Calculated properties

With PBE, we obtain for MgCoO2 [Cm] (-1% biaxial strain in the (100) plane) a largest spin moment on one atom of 2.360 μB, an energy relative to the unstrained cell of 1.312 meV/atom and a mean in-plane stress, positive in tension of -1.617 GPa.

Measurements on unstrained NaNbO3 (Pbcm) find a band gap of 3.48 eV. With r²SCAN, we obtain for rhombohedral sodium metaniobate (NaNbO₃) [R3m] (+3.6% biaxial strain parallel to (11-20), zero out-of-plane strain) a computed band gap of 3.11 eV.

Measurements on SrRuO3 (GdFeO3-type orthorhombic perovskite, Pnma) find a saturation moment per atom of 0.32 μB (approximate). Calculations on cubic monostrontium ruthenate [Pm-3m] with PBEsol (remark: doubtful) yield a net magnetic moment of 0.31 μB per atom.

With GFN1-xTB (tight binding), we obtain for ZrMo3S8 [Pmm2] (remark: doubtful: it relaxed to a cell whose proportions differ from the given one's by over 8%) a shear modulus (Hill average) of 20.34 GPa and a Young's modulus (Hill average) of 53.99 GPa.

Calculations on trigonal tantalum tungsten vanadium carbide (Ta₄WVC₆) [P3m1] (-1.2% (0001) biaxial strain) with PBE yield a strain normal to the (0001) plane of 0.929 %.

Measurements on unstrained V3Ag2S6Te (P-62m) find a = 5.535, c = 8.025 Å (293 K, diffraction). With r²SCAN, we obtain for hexagonal V₃Ag₂S₆Te [P-62m] (-2.4% strain applied along the [1-100] axis) a lattice constant a of 5.439 Å, a lattice constant c of 8.077 Å, a density of 5.447 g/cm³, a mean distance to the nearest neighbour of 2.390 Å, a shortest distance from Te to its first shell of neighbours of 2.641 Å and a longest distance from Te to its first shell of neighbours of 2.641 Å.

With LDA, we obtain for rhombohedral GeGa₂Te₄ [R-3m] (under 4.5 GPa pressure) a computed band gap of 0.00 eV.

With PBEsol, we obtain for monoclinic ordered Y₃Sc₀.₅In₀.₅N₄ [C2/m] (+2% biaxial strain parallel to (001), zero out-of-plane strain) a hole mass (harmonic mean over directions) of 0.515 m_e, an energy relative to the unstrained cell of 13.70 meV/atom and a mean in-plane stress, positive in tension of 7.854 GPa.

Calculations on cubic HfZrCaPbO₆ [F-43m] with PBEsol yield a computed band gap of 2.89 eV.

Calculations on monoclinic ordered InGa₀.₅Al₀.₅O₃ [Cm] (+0.5% (100) biaxial strain) with MACE-MPA-0+D3(BJ) (machine-learned potential) yield a volume of 11.9 Å³ per atom.

With PBEsol, we obtain for CsRbMnH6 [F-43m] (remark: without LO-TO splitting) a highest zone-center phonon frequency of 1692 cm⁻¹.

Calculations on tetragonal CoPt₂Ni intermetallic [I-4m2] with SevenNet-l3i5 (machine-learned potential) yield a lowest optical phonon at the zone centre (negative if imaginary) of 123.1 cm⁻¹.

As measured, KCdF3 (Pnma) at ambient pressure has a volume of 16.13 Å³/atom (diffraction). Calculations on cubic potassium cadmium trifluoride (under 6 GPa pressure) with LDA yield a volume of 14.9 Å³ per atom.

With r2SCAN+rVV10, we obtain for 1T-tantalum(IV) selenide [P-3m1] (-3% (0001) biaxial strain) a density of states within about 0.2 eV of the Fermi level of 0.450 states/eV per atom, a mean Fermi velocity of 6.039 10⁵ m/s, an energy relative to the unstrained cell of 22.49 meV/atom and a mean in-plane stress, positive in tension of -5.431 GPa.

With PBE, we obtain for hexagonal copper zinc oxide (CuZnO₂) [P-6m2] a computed band gap of 0.00 eV.

Calculations on rhombohedral sodium hexafluorophosphate (NaPF₆) [R-3] with SevenNet-0 (machine-learned potential) yield an elastic constant C44 of 14.03 GPa, a Poisson's ratio (Hill average) of 0.268, a longitudinal speed of sound in a polycrystal of 3.321 km/s, a transverse speed of sound in a polycrystal of 1.870 km/s and an elastic Debye temperature of 258.9 K.

With GLLB-SC, we obtain for tetragonal sodium scandium hafnium oxide (NaScHf₂O₆) [I-42m] (under 16 GPa pressure) a computed smallest direct gap of 6.372 eV.

With LDA+U, we obtain for monoclinic nickel tungsten oxide (remark: not the ground state) a net magnetic moment of 0.33 μB per atom.

When unstrained Mn2Sn (P63/mmc) is measured, the volume is 15.48 Å³/atom (diffraction). Calculations on Ni2In-type Mn2Sn [P63/mmc] (+1% uniaxial strain along [1-100]) with PBE (remark: doubtful) yield a volume of 16.0 Å³ per atom.

When TaC (Fm-3m) is measured, the volume is 11.04 Å³/atom (diffraction). With PBE, we obtain for WC-type tantalum(IV) carbide [P-6m2] a volume of 11.6 Å³ per atom.

Calculations on orthorhombic ordered Mo₀.₇₅W₀.₂₅S₂ [Imm2] with LDA yield a lowest optical phonon at the zone centre (negative if imaginary) of 36.24 cm⁻¹.

With PBE, we obtain for tetragonal calcium zirconium lead oxide (Ca₂ZrPbO₆) [P4/mmm] a density of 5.417 g/cm³, a mean distance to the nearest neighbour of 2.242 Å, a lattice constant a of 5.892 Å, a lattice constant c of 4.191 Å and a mean distance from the Ca site to its 12 nearest neighbours of 2.952 Å.

Calculations on HgZn2SeTe2 [P3m1] (-2.4% biaxial strain in the (0001) plane) with Stillinger-Weber (force field) yield a volume of 27.2 Å³ per atom.

With r2SCAN+D3(BJ), we obtain for Mg3H4O5 [P-3m1] a lattice constant a of 3.062 Å, a lattice constant c of 11.83 Å, a density of 2.713 g/cm³, a mean distance to the nearest neighbour of 1.333 Å, a shortest distance from Mg to its first shell of neighbours of 2.055 Å and a longest distance from Mg to its first shell of neighbours of 2.138 Å.